Simulation summary

When intermetallic Mg₂PdIn₂ (#139) is calculated with r2SCAN+rVV10, the formation energy is -0.33 eV per atom.
We ran r2SCAN on Li4FeSb2 (P4/nmm) and found that its mean electron effective mass is 1.14 electron masses.
We ran DD-RSH-CAM with spin-orbit coupling on In₂GaAlP₄ (indium gallium aluminum phosphide) (#82) and found that its theoretical excess of the least direct gap over the band gap by DD-RSH-CAM is 0.00 eV.
We ran r2SCAN+rVV10 on CuSCN (P63mc) and found that its volume is 16.6 Å³ per atom. As measured, CuSCN (Pbca) has a volume of 16.53 Å³/atom (diffraction).